Computed values

wurtzite beryllium monosulfide by HSE06+D3(BJ) → calculated band gap 4.61 eV [measured: BeS (F-43m): band gap = 5.5 eV]
W2Co3Al (Cmmm), -3.6% biaxial strain in the (001) plane, other dimensions held by DFT-HSE06 → lowest optical phonon at the zone centre (negative if imaginary) 49.42 cm⁻¹
paramontroseite vanadium(IV) oxide, -2.4% biaxial strain in the (010) plane by DFT-r2SCAN → lowest optical phonon at the zone centre (negative if imaginary) 50.64 cm⁻¹
rutile GeO2 (P42/mnm) by r2SCAN+D3(BJ) → static dielectric constant 12.6 [measured: static permittivity = 14.5 (single crystal, in the basal plane, infrared reflectance)]
Rb2PbCd2Te4 (C2/m) by HLE17 (remark: doubtful) → electron effective mass 0.47 m_e
AgAlCuGaO4 (#82) by RPA@r2SCAN → formation energy -1.74 eV/atom
Cl2GaI (#12), at 4.5 GPa by PET-OMat-S+D3(BJ) (machine-learned potential) → lowest optical phonon at the zone centre (negative if imaginary) -26.72 cm⁻¹
AuCl3Rb4 (#221) by DFT-PBEsol → electron effective mass 0.62 m_e
AgAuBaMg (#160) by DFT-r2SCAN → formation energy -0.48 eV/atom
Ga3Ge2Sc3Zn (#189) by MACE-MPA-0 (machine-learned potential) → bulk modulus 85 GPa
BaNb2O6 (C2/m), -1.6% uniaxial strain along [001] by DFT-HSE06 → lattice constant a 9.969 Å, lattice constant b 3.908 Å, lattice constant c 7.720 Å, density 4.997 g/cm³, mean distance to the nearest neighbour 1.944 Å, shortest distance from O to its first shell of neighbours 1.793 Å [measured: unstrained BaNb2O6 (phase not stated): density = 5.44 g/cm³]
AlAu2CaMg (#119) by r2SCAN+SOC (remark: doubtful: it includes the strain energy of another functional's geometry) → formation energy -0.69 eV/atom
Si (elemental silicon) (#206), at 8 GPa by WC → lowest optical phonon at the zone centre (negative if imaginary) 122.2 cm⁻¹
AlHfNb2 (#123) by MS0 → volume 18.0 Å³/atom
AlLiPdTi (#216) by DFT-HSE06 → calculated smallest direct gap 1.617 eV
Hf2ZnZr3 (#123) by MS-B86bl → formation energy -0.08 eV/atom